Compound & Symmetry & Case & Theory & Remark & Result & observed \\
\hline
Ta3Nb2C5 & I4/mmm & - & r²SCAN & - & density of states within about 0.2 eV of the Fermi energy 0.324 states/eV per atom & - \\
PbZnSeTe & R3m & - & GGA-PBE & - & theoretical lowest direct band-gap energy E_dir 1.447 eV & - \\
InGa5As6 & P3m1 & - & vdW-DF & - & E_f -0.3 eV per atom & - \\
Mn2AlSb & P21 & -1% uniaxial strain along [001] & GGA-PBEsol & - & density of states within about 0.2 eV of the Fermi energy 0.525 states/eV per atom; spin polarization around the Fermi energy -40.04 %; maximum atom-resolved spin moment 2.392 Bohr magnetons & - \\
Sc2Ge2O5 & P-3m1 & - & LDA (VWN) & doubtful & hole conductivity effective mass (directional harmonic mean) 1.827 mₑ & - \\
zirconium monosulfide (ZrS) & P4/nmm & - & SevenNet-l3i5 (machine-learned potential) & - & volume per atom 18 Å³ per atom & volume 19.88 Å³/atom (diffraction) \\
fcc rubidium & - & - & PET-OMat-S (machine-learned potential) & - & G_VRH 1.98 GPa; Young's modulus (Voigt–Reuss–Hill average) 4.93 GPa; elastic modulus C11 4.79 GPa; elastic modulus C12 2.37 GPa; elastic modulus C44 2.77 GPa & Rb (bcc, Im-3m): shear modulus 0.91 GPa (298 K, annealed), Young's modulus 2.4 GPa (298 K) \\
InGaAlN3 & P3m1 & -2.25% biaxial strain parallel to (0001) & GGA-PBE & - & lattice parameter a 3.218 Å; lattice constant c 8.245 Å; crystal density 5.695 g/cm3; average nearest-neighbor distance ⟨d_NN⟩ 1.953 Å; shortest Ga–X distance (X in the first shell) 1.970 Å; largest Ga–ligand distance in the first coordination shell 1.976 Å & - \\
NbW2MoSi8 & P2/m & -0.5% biaxial strain parallel to (010) & LDA & - & lattice parameter a 6.373 Å; b-axis lattice constant 3.212 Å; lattice constant c 8.465 Å; crystal density 8.081 g/cm3; average nearest-neighbor distance ⟨d_NN⟩ 2.596 Å; shortest Mo–X distance (X in the first shell) 2.600 Å & - \\
ZrMoN2 & P-6 & - & GGA-PBEsol & doubtful & E_f -1.2 eV per atom & - \\
Sc2GaN3 & Immm & - & PET-OMAD-S+D3(BJ) (machine-learned potential) & - & volume per atom 10 Å³ per atom & - \\
LaLuAl2O6 & P-3m1 & pressurized to 6 GPa & LDA & - & theoretical lowest direct band-gap energy E_dir 3.819 eV & - \\